Calculated properties

With PET-OMat-S (machine-learned potential), we obtain for low kalsilite (KAlSiO₄) (+2% isotropic strain within the (0001) plane) an atomic volume of 15.5 A^3/atom. In experiments on unstrained KAlSiO4 (P63), the volume is 14.32 Å³/atom (diffraction).

Calculations on TaMoRu₃Co₃ (space group No. 6) with SevenNet-l3i5 (machine-learned potential) yield an atomic volume of 13.3 A^3/atom.

Calculations on Sn₃C₂Ge (space group No. 186) with PBEsol yield an atomic volume of 19.6 A^3/atom.

Calculations on InGaP₂ (space group No. 156) with GFN1-xTB (tight binding) yield an atomic volume of 24.1 A^3/atom.

Calculations on HfTi₂Nb₂N₅ (space group No. 160) with PBE yield an atomic volume of 10.5 A^3/atom.

Calculations on copper zinc tin sulfide (space group No. 82) (-0.8% isotropic strain within the (001) plane) with MACE-MPA-0 (machine-learned potential) yield an atomic volume of 20.3 A^3/atom. When unstrained Cu2ZnSnS4 (I-4) is measured, the volume is 20.02 Å³/atom (293 K, diffraction).

With PET-OMAD-S (machine-learned potential), we obtain for InGaAl₂P₄ (space group No. 160) (-2% isotropic strain within the (0001) plane) an atomic volume of 20.9 A^3/atom.

Calculations on yttrium orthochromite (space group No. 167) (-0.5% isotropic strain within the (0001) plane) with PET-OMat-S (machine-learned potential) yield an atomic volume of 11.5 A^3/atom.

With Stillinger-Weber (force field), we obtain for Cd5ZnS6 (space group P3m1) (-0.5% biaxial strain in the (0001) plane) an atomic volume of 23.7 A^3/atom.

Calculations on ScCuS2 (space group P3m1) with WC yield an atomic volume of 17.7 A^3/atom. Experimentally, ScCuS2 (P3m1) has a volume of 18.40 Å³/atom (diffraction).

With PBE+D4, we obtain for B2 AuLi an atomic volume of 14.4 A^3/atom.

With PBEsol, we obtain for SrTi2SnO6 (space group P4/mmm) an atomic volume of 11.8 A^3/atom.